First-principles data

When an isolated pair of neutral N and Sn atoms (lowest electronic state found, positive if the Sn end is positive) is calculated with scalar-relativistic r²SCAN, the dipole moment function μ(R) at R = 1 Å is -1.35 D, the dipole moment function μ(R) at R = 1.1 Å is 0.17 D, the dipole moment function μ(R) at R = 1.2 Å is 1.11 D, the dipole moment function μ(R) at R = 1.3 Å is 1.72 D, the dipole moment function μ(R) at R = 1.4 Å is 2.16 D and the dipole moment function μ(R) at R = 1.5 Å is 2.54 D.

When a surface Ta atom (bonded to 10 Ta, and to S of the adsorbate; level with the adsorbate-free surface's top heavy atom; one of 3 alike) beside reacted EtSH (split into C2H5S (on Ta) and H (on Ta)) on bare Ta(110) (coverage 0.81 per nm²) is calculated with r²SCAN on r²SCAN+rVV10 geometries (remark: other products may be lower), the ground-state partial charge on Ta from Bader analysis is 0.12 e, the Bader charge on core-ionised Ta, counting the hole's positive charge is -0.59 e and the initial-state ΔBE(Ta 4f7/2) range across like atoms (max − min) is 0.28 eV.

When gaseous P(CF3) (name: (trifluoromethyl)phosphorus) is calculated with r²SCAN-D4//ωB97X-D3(BJ) (remark: the singlet is spin-contaminated, so the true gap is probably about twice this), the electronic energy of the singlet state with respect to the triplet state is 0.29 eV.

We ran r²SCAN+rVV10 on an inhibitor layer of benzotriazole (bound by benzotriazole + OH* → C6H4N3* + H2O) on amorphous Al2O3 with 7.2 OH/nm² (1.11 nm² cell, 0.9 molecules per nm²) (remark: one patch of a glass that a learned potential made; the slab has a lower form) and found that its fraction of the surface shadowed by the molecules' van der Waals spheres is 0.36, its largest pinhole diameter is 7.3 Å and its mean vertical distance from the surface to the molecules' topmost atoms is 2.4 Å.

When the reaction Pt(CH3)2* + H* → Pt(CH3)* + CH4* on Pt(111) is calculated with harmonic transition-state theory on RPBE//rev-vdW-DF2, the log10 of the forward rate constant in site⁻¹ s⁻¹ at 200 °C and unit coverages is 3.8, the log10 of the forward rate constant in site⁻¹ s⁻¹ at 300 °C and unit coverages is 5.4, the log10 of the forward rate constant in site⁻¹ s⁻¹ at 400 °C and unit coverages is 6.5 and the common logarithm of the rate constant of the back reaction in s⁻¹ per site, at 300 °C and unit coverages is 3.0.

We ran r2SCAN meta-GGA on LuOs2Si2 (space group I4/mmm) and found that its unit-cell parameter a is 4.1442 Å and its cell length c is 9.4792 Å. Measurements on it find a = 4.12, c = 9.573 Å.

When the reaction Ru(EtCp)2 → C14H17Ru* + H* (by C-H scission; Ru(EtCp)2 = bis(ethylcyclopentadienyl)ruthenium) at a full inhibitor layer of aniline (bound by aniline → C6H6N* + ½ H2; 5.4 per nm²), less one molecule per cell, on bare Cu(111) surface (1.48 nm² cell, gas at 10 Pa) is calculated with transition-state theory on optB88-vdW//r²SCAN+rVV10 (remark: not checked against measurements; with estimated vibrations), the activation energy of the reaction from the adsorbed state, from the local Arrhenius slope at 250 °C is 2.29 eV, the log10 of the rate constant from the adsorbed state in s⁻¹ at 250 °C is -8.2, the log10 of the backward rate constant (s⁻¹) at 250 °C is 9.7 and the log10 of the reactive uptake coefficient at 250 °C is -18.9.

We ran r²SCAN+rVV10 on a 3-atom Ta cluster on Si(111), with one H on each top Si atom (lowest form found, including any reaction with the surface) (remark: this method missed its lab check; it reacts with the surface, and a lower structure may well be missing) and found that its per-atom dissociation energy of the supported cluster into isolated adatoms is 1.47 eV, its energy per atom above the bulk-metal reference is 2.10 eV and its binding energy per atom relative to free atoms (positive = bound) is 6.21 eV.

When one Pd atom on free-standing pristine hexagonal bilayer SiO2 is calculated with r²SCAN+rVV10 (remark: not checked against measurements; the atom falls into the opening, which then holds it; a hop in from further out wasn't calculated), the ΔE‡ for passage through the sheet, relative to the landing site is 0.00 eV.

When CoCl2 on Co/Si-terminated CoSi2(110) is calculated with rev-vdW-DF2, the minimum adsorbate–surface Co–Si distance is 2.18 Å, the nearest-neighbour distance from adsorbate Co to surface Co is 2.46 Å, the minimum adsorbate–surface Cl–Co distance is 2.33 Å and the intra-adsorbate Co–Cl bond length is 2.15 Å.

When the reaction Hf(NEtMe)4 → Hf(NEtMe)3* + NEtMe* (Hf(NEtMe)4 = tetrakis(ethylmethylamido)hafnium) on bare a-HfO2 (1.19 nm² cell, gas at 10 Pa) is calculated with transition-state theory on r²SCAN+rVV10 (remark: this method missed its lab check on sticking probabilities; crowded by its periodic images; one patch of a glass that a learned potential made), the log10 of the backward rate constant (s⁻¹) at 250 °C is 1.2 and the log10 of the reactive uptake coefficient at 250 °C is 0.0.

We ran harmonic transition-state theory on RPBE//rev-vdW-DF2 on the reaction AlH3(N(CH3)3)* → AlH3* + N(CH3)3* on Ir(111) (remark: a bond is so stretched that an adsorbate may be little more than its pieces; it probably has a faster way to split; only an estimate, as no saddle converged) and found that its common logarithm of the rate constant of the back reaction in s⁻¹ per site, at 300 °C and unit coverages is 7.1.

When the fourth transition state in the aqueous cleavage of the Si-Sn bond of SiF3-SnH3 (a cluster model of SiGeSn) by water (3 further explicit waters, in pure water, associative path; at this point: H transfer) is calculated with B3LYP-D4/C-PCM, the Si-Sn bond distance (bond to the leaving group) is 4.329 Å and the modulus of the imaginary frequency ωi is 1249 cm^-1.

We ran r²SCAN-D4//ωB97X-D3(BJ) on an intermediate of the gas-phase ligand exchange Rh(CH2CHCH2)3 + AlH3 → RhH(CH2CHCH2)2 + AlH2(CH2CHCH2) (singlet, with both the old and the new bonds) (remark: not checked against measurements) and found that its H − H(separated reactants) at 298 K is -109.5 kJ mol⁻¹.

We ran r2SCAN meta-GGA on TaC (space group Fm-3m) and found that its ⟨q_Bader⟩ (Ta) is 1.94 e and its ⟨q_Bader⟩ (C) is -1.94 e.

When the aqueous cleavage of the Si-N bond of Si(NH2)2F-NHSiH3 (a cluster model of silicon nitride) by NH3 (3 further explicit waters, etchant at 1 mol/L, associative path) is calculated with DLPNO-CCSD(T)/CBS//B3LYP-D4 plus ωB97M-V/SMD solvation (remark: this method missed its lab check), the ΔG of the reactant complex vs. separated reactants (25 °C) is 32.9 kJ mol⁻¹, the ΔG(INT1, adduct) at 25 °C relative to separated reactants is 33.4 kJ mol⁻¹, the relative free energy of the second transition structure (H transfer) at 25 °C, with the sum of the isolated reactants set to zero is 34.2 kJ mol⁻¹, the G_rel of intermediate 2 (adduct, 25 °C, reference: reactants at infinite separation) is -13.2 kJ mol⁻¹, the relative Gibbs energy of the third transition state (Si-N bond formation, 25 °C, separated reactants = 0) is 53.8 kJ mol⁻¹ and the ΔG(separated reactants → adduct IM3) at 25 °C is 38.1 kJ mol⁻¹.

We ran PBE0-D3(BJ) on the gas-phase reaction Mo(MeCp)(CO)2(NO) + H2 → MoH(CO)2(NO) + MeCpH (remark: not checked against measurements) and found that its ΔH(298 K) of reaction is 304.3 kJ mol⁻¹ and its entropy of reaction at 298 K and 1 bar is 75 J/(mol K).

We ran r²SCAN+rVV10 on (Al_Hf, V_O) defect pair at the 180° domain wall parallel to (100) in the polar orthorhombic Pca2₁ phase of Hf0.5Zr0.5O2 (with the tetragonal pattern reversed and the polar layers in register, cations ordered in planes that alternate along c, charge +1, defect at (0, 0, 0) and (0.25, -0.25, 0.25) of the non-polar parent's cell, 3-fold O site, one defect per 51 Å² of wall) (remark: not checked against measurements; the defect changes its form as the wall passes; uncorrected for its images' field, which can attract the wall) and found that its absolute energy difference between the two domains is 0.014 eV.

We ran optB88-vdW//rev-vdW-DF2 on the decomposition of chemisorbed or physisorbed CH3CH2CH2 to surface-bound CH3CHCH2 and H on Co/Si-terminated CoSi(100) (remark: the same calculation in rev-vdW-DF2 missed its lab check) and found that its activation energy (Ea) relative to the adsorbed reactant state is 0.77 eV.

When aqueous Si–N bond cleavage in Si(NH2)3-NHSi(OH)3 (Si3N4 cluster model) by H2O with the assistance of H3PO4 (3 further explicit waters, etchant at 1 mol/L, associative path) is calculated with LC-ωPBE-D3(BJ)/SMD//B3LYP-D4 (remark: this method missed its lab check), the free energy of the seventh intermediate, an adduct, with respect to the isolated reactants at 25 °C is -78.1 kJ mol⁻¹, the Gibbs energy of the eighth transition state relative to the separated reactants (H transfer, 25 °C) is -59.2 kJ/mol, the Gibbs energy of the eighth intermediate relative to the separated reactants (adduct, 25 °C) is -59.5 kJ/mol, the Gibbs energy of the ninth transition state relative to the separated reactants (H transfer, 25 °C) is -45.7 kJ/mol, the Gibbs energy of the ninth intermediate relative to the separated reactants (adduct, 25 °C) is -49.2 kJ/mol and the Gibbs energy of the tenth transition state relative to the separated reactants (Si-N breaks, 25 °C) is -24.1 kJ/mol.

We ran r²SCAN+rVV10 on the reaction Si-O + NH3 → Si-NH2 + H-O of one molecule with one Si-O bond in SiO2 (amorphous, ordinary density, from bond switching) (at one 1.61 Å bond picked as typical, with the attacked Si bonded to 4 O, and the leaving O to 2 Si at an angle of 132° to the bond, at the transition state) (remark: the glass is a bond-switching model; the attacked bond doesn't fully break) and found that its Bader atomic charge Q of the attacked silicon centre is 3.24 e, its net atomic charge of the leaving O from Bader analysis is -1.52 e, its net atomic charge of the molecule's N from Bader analysis is -1.55 e and its net Bader charge on the transferring H is 0.63 e.

When an inhibitor layer of butanethiol (bound by BuSH + OH* → C4H9S* + H2O) on wurtzite CoO(0001) with 5.7 bridging OH per nm² (a model of native cobalt oxide) (1.40 nm² cell) is calculated with r²SCAN+rVV10 (remark: this method missed its lab check on layers' densities and losses), the incremental reaction energy per molecule from 4.3 to 5 molecules per nm² is -1.28 eV and the incremental reaction energy per molecule from 5 to 5.7 molecules per nm² is -0.90 eV.

We ran r²SCAN+rVV10//rev-vdW-DF2 on C2H5 adsorbed on N/Ti-terminated TiN(100) (remark: the same calculation in rev-vdW-DF2 missed its lab check) and found that its formation energy w.r.t. CH4(g) + H2(g) is 1.19 eV.

We ran ωB97M-V//ωB97X-D3(BJ) on the gas-phase dissociation C5F10O⁻ → i-C3F7⁻ + CF3CO (parent molecule: perfluoro(3-methyl-2-butanone)) (remark: not checked against measurements) and found that its energy change on dissociation at 0 K is 2.26 eV.